Calculated properties

Calculations on a sheet of I₆Li₂Te (R-3, #148) (1 layer) with HSE12s yield a theoretical electronic band gap of 2.81 eV.

With r²SCAN+rVV10, we obtain for an AlGaS₂Se(010) slab (Cm, #8) (9.3 Å film) (remark: doubtful: the cells may differ in a second way, such as a distortion that only some of them made, so their differences needn't come from the stated change) a conduction band minimum below the vacuum level of 3.84 eV.

Calculations on Ba₃FeO₉RuZn (P3m1, #156) with PBEsol (remark: not the ground state) yield a formation energy per atom of -1.91 eV/atom.

With r2SCAN, we obtain for a scandium-for-titanium substitution (Sc_Ti) (site 2 of 2) in La₄O₁₂Ti₃ (R-3, #148) (1 in 6) a unit-cell parameter a of 5.600 Å, a unit-cell edge length c of 26.19 Å, a mean distance between the dopant and its 6 nearest neighbours of 2.081 Å and a relative change in volume per atom of 1.280 %.

Calculations on Al₂O₅Si (Cmcm, #63) with PBEsol yield an electron band mass of 0.40 m₀.

With PBEsol, we obtain for Al substituting for Ge in GeSiO4 (I-4) (1 in 5) a total spin moment per cell of 1 μ_B and a largest local magnetic moment (spin contribution) of 0.136 μ_B.

Calculations on Te (Pm-3m, #221) with mBEEF yield a theoretical electronic band gap of 0.00 eV. When Te (P3221) is measured, the band gap is 0.33 eV.

Calculations on a neutral tellurium self-interstitial (Teᵢ) in ordered YTe₀.₅S₀.₅ (P6₃/mmc, #194) (32-atom cell) with PBEsol yield a mean density of states in a window of roughly ±0.4 eV centred on EF of 0.323 states/eV per atom.

Calculations on a tin-for-bismuth substitution (Sn_Bi) in BiNaO₆Ti₂ (P4mm, #99) (1 in 4) with PBEsol yield a theoretical width of the largest electronic gap close to EF of 1.236 eV and a theoretical HOMO-LUMO gap of 0.098 eV. In experiments on undoped Na0.5Bi0.5TiO3 (alloy, R3c), the optical gap is 3.03 eV (ceramic, direct-gap Tauc extrapolation, UV-visible Tauc plot).

With HSE06, we obtain for a CoGe₄La₂Pt(010) slab (Amm2, #38) (8.6 Å film) (remark: doubtful: it includes the strain energy of another functional's geometry) an E_surf of 1.32 J/m^2.

With vdW-DF3-opt1, we obtain for a CsPdTe(010) slab (C2/m, #12) (9.1 Å film) an ionization energy of 4.33 eV.

With HSE06, we obtain for AuCuIn (I4mm, #107) a theoretical electronic band gap of 0.00 eV.